{"compound": "rocksalt silver bromide", "method": "GW (G0W0 from PBE)", "calculated minimum vertical band gap [eV]": 3.901, "observed": "AgBr (phase not stated): smallest direct gap 4.44 eV (4.2 K, exciton peak plus binding energy, optical absorption)"}
{"compound": "Li6LaYP4", "space_group": "P2/m", "method": "SevenNet-0+D3(BJ) (machine-learned potential)", "formation energy per atom [eV atom⁻¹]": -1.1}
{"compound": "Nb", "space_group": "Im-3m", "method": "SevenNet-l3i5 (machine-learned potential)", "volume [A^3/atom]": 18, "observed": "volume 17.98 Å³/atom (diffraction)"}
{"compound": "aluminum tantalate", "space_group": "I41md, no. 109", "method": "LDA", "remark": "doubtful: it includes the strain energy of another functional's geometry", "formation energy per atom [eV atom⁻¹]": -3.3}
{"compound": "Bi2In2Ag", "space_group": "I4mm, no. 107", "method": "LDA", "mean density of states in a window of roughly ±0.2 eV centred on E_F [states/eV per atom]": 0.511}
{"compound": "HfS2", "system": "sheet", "method": "HSE06@PBE", "EA [eV]": 4.7}
{"compound": "SnCoLa2O6", "space_group": "Fm-3m, no. 225", "system": "at 5 GPa", "method": "LDA", "magnetization M [μB per atom]": 0.0}
{"compound": "ThInTe", "space_group": "P4/nmm", "method": "r2SCAN", "elastic stiffness constant C33 [GPa]": 91.09, "elastic stiffness constant C44 [GPa]": 38.07, "ν_VRH": 0.283, "longitudinal sound velocity v_l (polycrystalline) [km/s]": 3.670, "polycrystalline shear wave velocity [km/s]": 2.021, "elastic Debye temperature θ_D [K]": 216.2}
{"compound": "eta-InCu2", "method": "LDA", "mean density of states in a window of roughly ±0.2 eV centred on E_F [states/eV per atom]": 0.204}
{"compound": "GeBi2Te4", "space_group": "I-4m2, no. 119", "method": "r2SCAN", "formation energy per atom [eV atom⁻¹]": -0.1, "observed": "GeBi2Te4 (R-3m): formation enthalpy -114 kJ/mol"}
{"compound": "PtCo2Si6", "space_group": "Immm, no. 71", "system": "-0.75% biaxial strain in the (100) plane", "method": "PBEsol", "volume [A^3/atom]": 13}
{"compound": "CaSnZn2O4", "space_group": "C2/m", "method": "PBE", "Ca-site bond length averaged over the 6 nearest neighbours [Å]": 2.360}
{"compound": "BiRbO2", "space_group": "C2/c, no. 15", "method": "r2SCAN", "volume [A^3/atom]": 21}
{"compound": "W3NbSi8", "space_group": "Immm, no. 71", "method": "PET-OMat-S (machine-learned potential)", "remark": "without LO-TO splitting", "maximum zone-center phonon frequency (no LO-TO splitting) [cm-1]": 415}
{"compound": "SiGe", "space_group": "P-6m2", "system": "-1.5% biaxial strain in the (10-10) plane, other dimensions held", "method": "PET-OMat-S (machine-learned potential)", "remark": "without LO-TO splitting", "maximum zone-center phonon frequency (no LO-TO splitting) [cm-1]": 467, "observed": "Si0.5Ge0.5 (diamond-type random alloy, Fd-3m): highest zone-centre phonon 490 cm⁻¹ (film, 300 K, Raman scattering)"}
{"compound": "NiAg", "space_group": "P-6m2", "method": "LDA", "compression modulus [GPa]": 180}
{"compound": "NiPtGeSi", "space_group": "P21/m, no. 11", "system": "+3% uniaxial strain along [100], other dimensions held", "method": "PBE", "calculated energy band gap [eV]": 0.0}
{"compound": "ScGe2SbS5", "system": "sheet", "method": "PBEsol", "remark": "doubtful: the result may have an error that comes from the set-up or the analysis", "electron effective mass [mₑ]": 1.35}
{"compound": "FeSi-type cobalt monosilicide", "system": "+1% biaxial strain in the (001) plane", "method": "PBEsol0", "calculated energy band gap [eV]": 0.8}
{"compound": "gray arsenic", "space_group": "R-3m, no. 166", "method": "PBE", "theoretical density [g/cm³]": 5.505, "average nearest-neighbor distance [Å]": 2.550, "lattice constant a [Å]": 3.810, "c-axis length [Å]": 10.79, "As-site bond length averaged over the 3 nearest neighbours [Å]": 2.550, "observed": "density 5.73 g/cm³ (grey, 293 K), a = 3.76, c = 10.55 Å (α (A7), hexagonal axes)"}
{"compound": "Zn3Be2S3Se2", "space_group": "R3m, no. 160", "method": "PET-OMAD-S (machine-learned potential)", "volume [A^3/atom]": 18}
{"compound": "layered perovskite potassium tetrafluoromanganate(II)", "method": "HSEsol", "calculated energy band gap [eV]": 4.7}
{"compound": "ordered Zr0.5Ti0.5Si", "space_group": "Pmn21, no. 31", "system": "-3% uniaxial strain along [010]", "method": "PBEsol", "volume [A^3/atom]": 16}
{"compound": "CrFeCoCu", "space_group": "F-43m", "method": "PET-OMat-S (machine-learned potential)", "volume [A^3/atom]": 12}
{"compound": "FeRe2B2", "space_group": "P4/mbm, no. 127", "method": "SevenNet-0 (machine-learned potential)", "remark": "doubtful: it relaxed to a cell whose proportions differ from the given one's by over 8%", "formation energy per atom [eV atom⁻¹]": -0.3}
{"compound": "MgCs3Br5", "space_group": "I4/mcm, no. 140", "method": "SevenNet-0 (machine-learned potential)", "compression modulus [GPa]": 8}
{"compound": "PtZrSi", "space_group": "Pnma, no. 62", "method": "PBE", "lowest q = 0 optical phonon frequency ν_opt (minus sign if imaginary) [cm-1]": 74.05}
{"compound": "Ga3PAsSb", "space_group": "P3m1, no. 156", "method": "PBE", "formation energy per atom [eV atom⁻¹]": -0.3}
{"compound": "rhombohedral tungsten disulfide", "system": "-4.5% biaxial strain in the (0001) plane, other dimensions held", "method": "MS2", "calculated minimum vertical band gap [eV]": 2.174, "observed": "unstrained WS2 (3R, R3m): smallest direct gap 2.06 eV (77 K, A exciton transition energy, exciton binding not added)"}
{"compound": "Cu5Ca", "space_group": "P6/mmm, no. 191", "system": "+0.5% biaxial strain in the (0001) plane", "method": "PBEsol", "remark": "doubtful", "strain energy [meV/atom]": 0.246}
{"compound": "VMg4N4", "space_group": "P-43m, no. 215", "system": "-2.4% biaxial strain in the (110) plane", "method": "PBEsol", "theoretical density [g/cm³]": 3.209, "average nearest-neighbor distance [Å]": 2.017, "shortest N nearest-neighbour distance [Å]": 1.954, "d_max from N to its first coordination shell [Å]": 2.132, "lattice strain perpendicular to the (110) planes [%]": 1.780}
{"compound": "MoV3O6", "space_group": "R3, no. 146", "system": "+2.4% biaxial strain in the (0001) plane", "method": "PBEsol", "remark": "doubtful: it relaxed to a cell whose proportions differ from the given one's by over 8%", "volume [A^3/atom]": 10}